| formula | symmetry | system | method | remark | result | expt. |
|---|---|---|---|---|---|---|
| Na4SnS4 | P-421c | (001) surface, 6.9 Å film | DFT-PBEsol | - | ionization energy 5.93 eV | - |
| monoclinic AlO3Sc | C2/m | - | DFT-PBE | - | formation energy -3.19 eV per atom | - |
| rhombohedral ordered In0.5Ga0.5AlO3 | R3 | - | MACE-MPA-0 (machine-learned potential) | - | volume 10.0 Å³ per atom | - |
| orthorhombic AgInOSe | I2_12_12_1 | Hg_In, 25% Hg doping | DFT (LDA) | - | density of states within about 0.4 eV of the Fermi level 0.285 states/eV per atom | - |
| rhombohedral ordered PbSe0.5Te0.5 | R-3m | - | BLYP | - | volume 35.5 Å³ per atom | - |
| rhombohedral CdCl2 | R-3m | two-dimensional structure, layer number N = 1 | PBE+D3(BJ) | - | electron affinity 4.06 eV | - |
| rock-salt ZrN | Fm-3m | (001) surface, 13.8 Å film | DFT-PBEsol | - | density of states within about 0.2 eV of the Fermi level 0.304 states/eV per atom | - |
| cotunnite-type BaH2 | - | (001) face, 11.6 Å thick film | DFT-r2SCAN | - | computed smallest direct gap 3.206 eV | - |
| monoclinic La8O4S7Se | Pm | - | SevenNet-l3i5 (machine-learned potential) | - | bulk modulus 56 GPa | - |
| orthorhombic ZnGeN2 | Pna21 | (100) surface, 13.5 Å film | DFT-PBE | - | electron affinity 4.26 eV | - |
| C15 HfZn2 | Fd-3m | neutral Zn vacancy, 24-atom cell, Zn-rich | DFT-PBE | - | formation energy 1.70 eV | - |
| chalcopyrite AgAlSe2 | I-42d | - | DFT-PBEsol | - | volume 24.1 Å³ per atom | volume = 23.83 Å³/atom (diffraction) |
| MnFeB2 | - | (100) film, about 7 Å thick (on the ordered crystal's own axes), with Ru for the outermost Fe | DFT-PBEsol | - | magnetic moment 0.76 μB per atom | - |
| SnGeSi4 | Imm2 | (010) surface, 18.0 Å film, hydrogen-capped | DFT (LDA) | - | ionization energy 4.11 eV | - |
| WMoSe2Te2 | P-6m2 | P substituting for Se, 1 in 8 | rev-vdW-DF2 | - | lattice constant a 3.423 Å; lattice constant c 13.31 Å; mean distance from the doped site to its 3 nearest neighbours 2.439 Å; change in volume per atom -1.484 % | - |
| tetragonal O6PbRu2Sr | I-42m | - | DFT-PBE | - | density of states within about 0.4 eV of the Fermi level 0.553 states/eV per atom; spin polarisation near the Fermi level -24.20 %; largest spin moment on one atom 1.130 μB | - |
| monoclinic Pb4SSnTe4 | C2/m | - | MACE-MPA-0 (machine-learned potential) | - | formation energy -0.42 eV per atom | - |
| trigonal CSi3 | P3m1 | - | DFT-PBE | - | volume 14.9 Å³ per atom | - |
| cubic ordered Sc0.75Ga0.25N | Pm-3m | - | DFT-PBE | - | energy of mixing from ScN and GaN in the Fm-3m structure 55.08 meV/atom | - |
| tetragonal As4Cd2InV | I-4 | Tl_Cd (site 2 of 2), 1/8 substitution | HSEsol | doubtful | net spin moment of the cell 1.012 μB; largest spin moment on one atom 0.525 μB | - |
| monoclinic GeMgO3 | C2/m | (001) face, 6.2 Å thick film | DFT-PBEsol | - | ionization energy 7.01 eV | - |
| rutile GeO2 | P42/mnm | (100) surface, 4.4 Å film | DFT-PBEsol | - | ionization energy 8.61 eV | - |
| BiCa2PSr | - | (110)-oriented film, thickness t ≈ 9 Å (ordered-cell indices) | DFT-PBE | - | ionization energy 3.57 eV | - |
| tetragonal ordered Si0.5Ge0.5C | P-4m2 | N_C (next to 4 Si), 1/16 substitution | DFT-r2SCAN | - | substitution energy 0.05 eV | - |
| rhombohedral AlCr2O6V | R3 | - | DFT-HSE06 | not the ground state; doubtful | computed widest gap near the Fermi level 3.246 eV | - |
| orthorhombic ordered Na2MgSe1.5S0.5 | Fmm2 | - | DFT-PBEsol | - | electron effective mass 0.25 electron masses | - |
| rhombohedral In3O6Sc | R3 | neutral V_In (site 1 of 3), 30-atom supercell, referenced to the pure elements | DFT (LDA) | doubtful: it includes the strain energy of another functional's geometry | formation energy 9.19 eV | - |
| triclinic ordered ZnSn0.25Si0.25Ge0.5N2 | P1 | - | DFT-PBEsol | - | volume 11.5 Å³ per atom | - |
| α-Li2O | - | (111) face, 10.7 Å thick film | HSE06@PBE | - | computed smallest direct gap 4.315 eV | - |
| orthorhombic ordered PbZr0.5Ti0.5O3 | Amm2 | - | DFT-PBE | - | computed band gap 2.34 eV | - |
| Na3SbS4 | I-43m | (001) surface, 14.2 Å film | SevenNet-l3i5+D3(BJ) (machine-learned potential) | - | surface energy 0.42 J/m² | - |
| monoclinic GeMoSi | C2/m | (110) face, 12.0 Å thick film | DFT-PBEsol | - | mean distance to the nearest neighbour 2.562 Å; distance between the film's outermost nuclei 10.94 Å; shortest distance between two atoms 2.508 Å | - |